Simulation summary

- triclinic Si₅Ge₇N₁₆ (P1), C substitutional on N (C_N) (site 10 of 16), 1 out of 16: HSE06@PBE (remark: doubtful) calculated widest gap near the Fermi level 2.319 eV
- orthorhombic diantimony triselenide (Pnma), Ti substitutional on Sb (Ti_Sb) (5-fold site), 1 out of 16: LDA calculated widest gap near the Fermi level 0.540 eV, calculated gap between filled and empty levels 0.000 eV [experiment: undoped Sb2Se3 (orthorhombic, Pnma): band gap 1.2 eV]
- ZnS (I-4m2), P substituting for S, under -1% of biaxial strain in the (001) plane, 6.25% P: vdW-DF (remark: doubtful: it relaxed to a cell whose proportions differ from the given one's by over 8%) calculated widest gap near the Fermi level 1.857 eV, calculated gap between filled and empty levels 0.000 eV [experiment: undoped ZnS (cubic, F-43m): band gap 3.68 eV (298 K)]
- cubic Rb₃CsH₄ (Pm-3m): PBEsol calculated widest gap near the Fermi level 2.239 eV, calculated gap between filled and empty levels 2.239 eV
- rhombohedral Sn₃TiS₈ (R-3m), Bi substitutional on Sn (Bi_Sn), 1 out of 6: vdW-DF-cx calculated widest gap near the Fermi level 0.289 eV, calculated gap between filled and empty levels 0.000 eV
- orthorhombic strontium diiodide (Pnma): HSEsol calculated widest gap near the Fermi level 4.645 eV, calculated gap between filled and empty levels 4.645 eV
- trigonal ZnHgS₂ (P3m1), Li substitutional on Hg (Li_Hg), 1 out of 9: PBEsol calculated widest gap near the Fermi level 0.667 eV, calculated gap between filled and empty levels 0.000 eV
- orthorhombic zirconium titanate (Pmc2₁): r2SCANh calculated widest gap near the Fermi level 4.098 eV, calculated gap between filled and empty levels 4.098 eV [experiment: ZrTiO4 (alloy, Pbcn): band gap 3.65 eV (diffuse reflectance at room temperature)]